monoclinic intermetallic Ti$_3$PtAl$_4$ (Pm, monoclinic) / PET-OMAD-S (machine-learned potential) / incompressibility: 124 GPa
rock-salt NZr (Fm-3m, cubic) / WC / incompressibility: 266 GPa; vs expt.: bulk modulus = 216 GPa (single crystal, from measured single-crystal elastic constants)
tetragonal CNVZr (P4/mmm, tetragonal) / r²SCAN (remark: doubtful) / incompressibility: 270 GPa
tetragonal AsB$_2$Sb (P-4m2, tetragonal) / PBE+D3(BJ) / incompressibility: 116 GPa
trigonal cadmium mercury zinc telluride CdHgZn$_2$Te$_4$ (P3m1, trigonal) / Stillinger-Weber (force field) / incompressibility: 48 GPa
tetragonal In$_2$NP (P-4m2, tetragonal) / LDA / incompressibility: 97 GPa
orthorhombic intermetallic Fe$_2$CoPt$_3$Ni$_2$ (Pmm2, orthorhombic) / MACE-MPA-0 (machine-learned potential) / incompressibility: 216 GPa
bcc Cr / PBEsol / incompressibility: 284 GPa; vs expt.: bulk modulus = 160.2 GPa
orthorhombic Ag$_5$Cl$_2$NS$_4$ (Amm2, orthorhombic) / PBEsol / incompressibility: 63 GPa
rhombohedral indium gallium antimonide In$_3$GaSb$_4$ (R3m, rhombohedral) / PET-MAD-S 1.6 (machine-learned potential) / incompressibility: 44 GPa
Ba2MnFeO6 (P4/mmm) / PBEsol / incompressibility: 159 GPa
tetragonal Hg$_2$SSe (P-4m2, tetragonal), in the unit cell of Cd$_2$SSe / PBEsol / incompressibility: 64 GPa
tetragonal intermetallic Fe$_4$Co$_3$Pt (P4/mmm, tetragonal) / PET-OMat-S (machine-learned potential) / incompressibility: 167 GPa
cubic perovskite BiKO$_3$ / LDA / incompressibility: 94 GPa
trigonal Al$_2$AsSb (P3m1, trigonal) / PET-MAD-S 1.6 (machine-learned potential) / incompressibility: 58 GPa
β-N$_4$Sn$_3$ / r²SCAN / incompressibility: 126 GPa; vs expt.: N4Sn3 (Fd-3m): bulk modulus = 158 GPa (powder, high-pressure X-ray diffraction in argon)
trigonal Hg$_5$Mg$_3$S$_7$Se (P3m1, trigonal) / MACE-MPA-0 (machine-learned potential) / incompressibility: 49 GPa
W / LAK / incompressibility: 307 GPa; vs expt.: bulk modulus = 312 GPa
tetragonal CsF$_6$NaRbSc (P4/nmm, tetragonal) / rev-vdW-DF2 / incompressibility: 40 GPa
tetragonal hafnium tantalum carbide HfTaC$_2$ (P-4m2, tetragonal) / vdW-DF / incompressibility: 185 GPa
trigonal AlAs$_2$Ga$_2$N (P3m1, trigonal) / PBEsol / incompressibility: 89 GPa
trigonal SSeSi (P3m1, trigonal) / PET-OMat-S+D3(BJ) (machine-learned potential) / incompressibility: 46 GPa
indium antimonide InSb / MS2 / incompressibility: 43 GPa; vs expt.: bulk modulus = 46.6 GPa (300 K, from measured elastic constants)
trigonal Ge$_3$S$_2$Se (P-3m1, trigonal) / r²SCAN / incompressibility: 66 GPa
NaCl-type LaTe / PBEsol / incompressibility: 62 GPa; vs expt.: bulk modulus = 60.6 GPa
Ba2SnNbO6 (P4/mmm) / SevenNet-l3i5 (machine-learned potential) / incompressibility: 133 GPa
trigonal titanium sulfide TiS$_2$ (P-3m1, trigonal) / LDA / incompressibility: 51 GPa; vs expt.: bulk modulus = 45.9 GPa (by x-ray diffraction under pressure)
trigonal AsIn$_6$P$_5$ (P3m1, trigonal) / MACE-MPA-0 (machine-learned potential) / incompressibility: 66 GPa
hexagonal intermetallic Co$_3$NiCu$_3$Ag (P-6m2, hexagonal) / PET-OMat-S (machine-learned potential) / incompressibility: 153 GPa
orthorhombic intermetallic CoNiCu$_2$ (Pmm2, orthorhombic) / EAM (force field) / incompressibility: 141 GPa
SnGe4S5 (R3m) / PET-OMat-S (machine-learned potential) / incompressibility: 36 GPa
monoclinic LaO$_7$Si$_2$Y (C2, monoclinic) / PBE / incompressibility: 124 GPa